We ran EAM (force field) on Mg1 Pb1 in #51 (remark: doubtful: it relaxed to a cell whose proportions differ from the given one's by over 8%) and found that its volume is 26 Å³ per atom.
We ran GFN1-xTB (tight binding) on Mo2S3 in P21/m (-1.2% biaxial strain in the (100) plane) (remark: doubtful: it relaxed to a cell whose proportions differ from the given one's by over 8%) and found that its density of states within about 0.2 eV of the Fermi level is 0.252 states/eV per atom, its energy relative to the unstrained cell is 2.117 meV/atom and its mean in-plane stress, positive in tension is -1.438 GPa.
When ordered MoS₁.₅Se₀.₅ in #164 (P3̄m1 chemical order, 20% hetero-pairs) is calculated with r2SCAN+rVV10, the calculated band gap is 0.5 eV. Experiment gives MoS1.5Se0.5 (alloy, P63/mmc) an optical gap of 1.79 eV (1 layer, photoluminescence).
We ran PBE on rock-salt VN in Fm-3m (on the lattice of VO) and found that its calculated band gap is 0.0 eV. Measurements on unstrained VN (NaCl type, Fm-3m) find a band gap of 0 eV (a metal, no gap).
We ran PBE on sodium niobate in #160 (biaxially strained by +0.75% in the (0001) plane) and found that its energy relative to the unstrained cell is 1.089 meV/atom and its mean in-plane stress, positive in tension is 1.870 GPa.
We ran LDA on hexagonal tungsten mononitride in #187 and found that its volume is 10 Å³ per atom. Measurements on it find a volume of 10.23 Å³/atom (diffraction).
We ran PBEsol on ordered Ge₁.₅Si₁.₅N₄ in #6 and found that its shortest distance from Ge to its first shell of neighbours is 1.819 Å and its longest distance from Ge to its first shell of neighbours is 1.878 Å.
We ran PBEsol on NaCuLu2O4 in I-4m2 (remark: doubtful: the gap is so narrow that the bands may be crossed or inverted) and found that its calculated band gap is 0.0 eV.
When Co3 Ta1 in #221 (in the TaRu₃ lattice) is calculated with MS2, the density of states within about 0.2 eV of the Fermi level is 0.374 states/eV per atom, the mean Fermi velocity is 3.196 10⁵ m/s, the spin polarisation near the Fermi level is -79.57 % and the largest spin moment on one atom is 0.934 μB.
When ordered NiP₀.₅As₀.₅ in #12 (pressure: 2 GPa) is calculated with PBEsol, the volume is 13 Å³ per atom.
We ran PET-OMat-S (machine-learned potential) on Cu2 Ni1 Sn1 in #187 (remark: without LO-TO splitting) and found that its top optical phonon is 282 cm⁻¹.
When TiNi2In in Fm-3m is calculated with LDA, the density of states within about 0.2 eV of the Fermi level is 0.841 states/eV per atom and the mean Fermi velocity is 2.873 10⁵ m/s.
We ran PBE on BaPb2Zr3O9 in Amm2 (+3% uniaxial strain along [100], other dimensions held) and found that its calculated band gap is 3.0 eV.
We ran PBE on YAlO3 in R32 (at 6 GPa) and found that its volume is 11 Å³ per atom. As measured, YAlO3 (P63/mmc) at ambient pressure has a volume of 12.34 Å³/atom (diffraction).
When rock salt scandium phosphide in #225 is calculated with LDA, the volume is 18 Å³ per atom. When ScP (Fm-3m) is measured, the volume is 18.74 Å³/atom (diffraction).
When As1 Cu1 Ge1 in #216 is calculated with PBE, the volume is 18 Å³ per atom.
We ran PET-MAD-S 1.6 (machine-learned potential) on ordered Ga₀.₇₅Al₀.₂₅P in #115 and found that its elastic constant C44 is 63.52 GPa, its Poisson's ratio (Hill average) is 0.243, its Vickers hardness (empirical estimate) is 7.376 GPa, its longitudinal speed of sound in a polycrystal is 6.251 km/s, its transverse speed of sound in a polycrystal is 3.643 km/s and its elastic Debye temperature is 441.0 K.
We ran PBE+D3(BJ)+SOC on a sheet of Sb2 Se1 Te2 (uniaxial strain εxx = -0.5%, x ∥ shortest lattice vector) (remark: doubtful) and found that its electron affinity is 4.8 eV.
We ran PBEsol on Al1 Co1 Ni1 Ru1 in #216 and found that its bulk modulus is 217 GPa.
When ordered Ga₀.₇₅Al₀.₂₅Sb₀.₅As₀.₅ in #8 is calculated with PBEsol, the volume is 26 Å³ per atom.
We ran PBEsol on Al2 Ni1 in #164 and found that its density of states within about 0.2 eV of the Fermi level is 0.404 states/eV per atom, its Drude plasma energy (mean over directions) is 6.295 eV, its Drude plasma energy (in the basal plane) is 6.244 eV, its Drude plasma energy (along c) is 6.396 eV, its resistivity times mean free path, ρλ (mean over directions) is 9.666 10⁻¹⁶ Ω m² and its resistivity times mean free path, ρλ (in the basal plane) is 10.13 10⁻¹⁶ Ω m².
When alpha-cristobalite silica in #92 (uniaxial strain ε = -1.2% along [100]) is calculated with PBEsol, the mean electron mass is 0.54 electron masses. As measured, SiO2 (amorphous) has an electron mass of 0.5 m_e (film, tunnelling effective mass, thermally grown thin oxide, Fowler-Nordheim tunnelling).
We ran PBE on gallium arsenide in #166 and found that its shear modulus (Hill average) is 36.43 GPa, its Young's modulus (Hill average) is 89.12 GPa, its elastic constant C11 is 103.1 GPa, its elastic constant C12 is 28.44 GPa, its elastic constant C13 is 23.22 GPa and its elastic constant C33 is 128.1 GPa. Experiment gives GaAs (F-43m) a shear modulus of 46.6 GPa. Experiment gives GaAs (zincblende, F-43m) a Young's modulus of 120 GPa.
We ran r²SCAN on Hf1 O4 Sn1 in #18 and found that its volume is 12 Å³ per atom.